Crystal & Space group & System & Theory & Remark & Result & experiment \\
\hline
rhombohedral Cr$_2$Co$_3$Sn$_2$ & R3m & - & DFT-r2SCAN & doubtful & net magnetization 0.78 μ_B/atom & - \\
trigonal La$_2$GeBr$_2$ & P-3m1 & shear strain of +3.38% between the [1-100] and [11-20] directions & LAK & - & harmonic average of the effective mass of holes over crystal directions 0.943 m_e & - \\
orthorhombic Sr$_4$AuZn$_3$ & Pmm2 & (001) biaxial strain, ε = -1% & DFT-r2SCAN & - & cell length a 4.528 Å; b-axis length 4.533 Å; c-axis length 11.93 Å; density ρ 5.042 g/cm^3; mean nearest-neighbour distance 2.975 Å; smallest first-neighbour distance of gold 2.686 Å & - \\
NaBrF2 & R-3m & at 5 GPa & DFT-PBEsol & - & CBM effective mass 0.76 m_e & - \\
trigonal ZrSn$_3$S$_5$Te$_3$ & P3m1 & - & TM & doubtful: it includes the strain energy of another functional's geometry & E$_f$ -0.61 eV per atom & - \\
tetragonal WRhNiAg & P4mm & - & PBEsol+DMFT & - & maximum PM-phase persistent d-shell moment 0.223 μ_B; maximum short-time (τ = 0) d-shell moment 1.224 μ_B; effective mass enhancement 1.314 & - \\
In2Al6P5As3 & P3m1 & - & PET-OMAD-S (machine-learned potential) & - & elastic constant C$_{44}$ 29.64 GPa; Voigt-Reuss-Hill Poisson ratio ν$_{VRH}$ 0.293; Vickers hardness H$_V$ from an empirical formula 5.252 GPa; speed of sound (longitudinal, polycrystalline) 5.779 km/s; aggregate shear-wave velocity V$_S$ 3.129 km/s; Debye temperature from elastic wave velocities 368.1 K & - \\
L10 NiMn & P4/mmm & on the lattice of RuMn & DFT (LDA) & - & net magnetization 0.00 μ_B/atom & - \\
orthorhombic Ni$_2$AgSn & Ama2 & at a pressure of 6 GPa & DFT-r2SCAN & - & computed VBM–CBM gap 0.00 eV & - \\
Cu3Au-type VPt$_3$ & - & (001) biaxial strain, ε = +3% & DFT-r2SCAN & - & atomic volume 15.3 A^3/atom & unstrained VPt3 (Pm-3m): volume = 14.49 Å³/atom (diffraction) \\
monoclinic Hf$_2$SnTe$_6$ & C2/m & - & rVV10 & - & E$_f$ -0.51 eV per atom & - \\
orthorhombic BaCu$_2$TiS$_4$ & I222 & at a pressure of 3 GPa & N12 & - & harmonic average of the effective mass of holes over crystal directions 0.390 m_e & - \\
orthorhombic Mg$_6$Pd$_2$AlGa & Pmm2 & [010] axis strained uniaxially by +1% & DFT-r2SCAN & - & atomic volume 19.2 A^3/atom & - \\
Nb2Mn4GeSi & P4/mmm & - & DFT-r2SCAN & doubtful: it relaxed to a cell whose proportions differ from the given one's by over 8% & atomic volume 15.1 A^3/atom & - \\
monoclinic CH$_7$N$_7$O$_4$ & Pc & - & r²SCAN+D3(BJ) & - & atomic volume 8.9 A^3/atom & volume = 9.59 Å³/atom (293 K, diffraction) \\
tetragonal Na$_2$SeCl$_2$Br$_4$ & I4/m & - & WC & doubtful & harmonic average of the effective mass of holes over crystal directions 2.225 m_e & - \\